GW (G0W0 from PBE) gives CdSn3O4 (space group Cm) a calculated E_g of 1.19 eV.
r2SCAN+SOC gives Pb7C (space group Amm2) a calculated E_g of 0.00 eV.
DFT (LDA) predicts that In2SeS (space group P-6m2) has a calculated E_g of 0.20 eV.
Measurements on unstrained GaPO4 (P3121) find a band gap of 7.1 eV. DFT (LDA) predicts that gallium orthophosphate (GaPO4) (space group I-4) (+3.6% uniaxial strain along [110], other dimensions held) has a calculated E_g of 4.73 eV.
Measurements on GaP0.5As0.5 (alloy, F-43m) find a band gap of 2.05 eV. HSE06@PBE gives Ga2PAs (space group Ima2) a calculated E_g of 1.86 eV.
DFT-PBEsol gives CrB-type calcium monosilicide (space group Cmcm) (-2% uniaxial strain along [010]) a calculated E_g of 0.00 eV.
DFT-PBE gives PdIr3GeSi (space group Pmma) (at 6 GPa) a calculated E_g of 0.00 eV.
In experiments on InP (F-43m), the band gap is 1.3 eV (sphalerite). GW (G0W0 from LDA) gives ZB indium(III) phosphide a calculated E_g of 1.39 eV.
HSE03 gives PbGe2SiO8 (space group Cmm2) a calculated E_g of 2.30 eV.
Experiment gives TiO2 (TiO2 (B), C2/m) a band gap of 3.0 eV (n-type). GFN1-xTB (tight binding) gives TiO2(B) (space group C2/m) (+0.8% biaxial strain in the (001) plane) a calculated E_g of 2.08 eV.
DFT-PBEsol gives Ag7Cd (space group Cmmm) (-2% biaxial strain in the (010) plane) a calculated E_g of 0.00 eV.
DFT-PBE gives HfTi3AlN3 (space group P-3m1) (+1.2% uniaxial strain along [0001]) a calculated E_g of 0.00 eV.
PBE+D3(BJ) predicts that HfF2I2 (space group Cmmm) (at 1.5 GPa) has a calculated E_g of 1.35 eV.
DFT-PBEsol predicts that CoPdNi2Si8 (space group Cm) (+0.8% biaxial strain in the (001) plane) has a calculated E_g of 0.00 eV.
DFT-r2SCAN gives Mo5Ag2 (space group Fmmm) (-2.25% biaxial strain in the (001) plane, other dimensions held) a calculated E_g of 0.00 eV.
DFT-PBE predicts that KCrSe2 (space group R-3m) has a calculated E_g of 0.93 eV.
PBE0 predicts that Al4TeSe2S (space group P3m1) (+0.75% biaxial strain in the (0001) plane) has a calculated E_g of 2.16 eV.
GW (G0W0 from PBE) gives Sn2PbZrO6 (space group Fm-3m) a calculated E_g of 2.24 eV.
DFT-r2SCAN predicts that PbGe2C (space group R3m) has a calculated E_g of 0.00 eV.
DFT-PBE gives a sheet of MoSSe a calculated E_g of 1.70 eV.
DFT-r2SCAN predicts that ScInO3 (space group P6_3/mmc) (on the lattice of ScGaO3) has a calculated E_g of 3.24 eV.
Measurements on unstrained NbP (non-centrosymmetric tetragonal, I41md) find a band gap of 0 eV (metallic, no gap). B3LYP predicts that niobium phosphide (NbP) (space group I4_1md) (-1.5% biaxial strain in the (100) plane) has a calculated E_g of 0.00 eV.
GW (G0W0 from PBE) predicts that Cu2CN2 (space group I4/mmm) (-0.75% biaxial strain in the (100) plane) has a calculated E_g of 0.98 eV.
HSE06@PBE gives NaAuBr2 (space group R-3m) a calculated E_g of 1.87 eV.
DFT-PBEsol gives FePtNi2 (space group Pmmm) (-0.8% biaxial strain in the (001) plane) a calculated E_g of 0.00 eV.
mBJ gives Al3PAs2 (space group Cm) a calculated E_g of 2.16 eV.
HSE06@PBE gives Ba4HfZr3O12 (space group Im-3m) a calculated E_g of 5.16 eV.
AM05 gives orthorhombic La2TiO5 (-3% uniaxial strain along [100]) a calculated E_g of 3.36 eV.
GW (G0W0 from LDA) predicts that TiSnS4 (space group P-3m1) (on the lattice of ZrSnS4) has a calculated E_g of 1.17 eV.
In the lab, Al0.5Ga1.5O3 (alloy, monoclinic beta, C2/m) shows a band gap of 5.15 eV (film, XPS energy loss onset). r2SCAN+D3(BJ) gives AlGa3O6 (space group R3) a calculated E_g of 3.69 eV.
DFT-r2SCAN predicts that CaGa2GeO6 (space group R-3) (at 3 GPa) has a calculated E_g of 4.46 eV.
DFT-PBEsol predicts that TaW2Mo (space group C2/c) has a calculated E_g of 0.00 eV.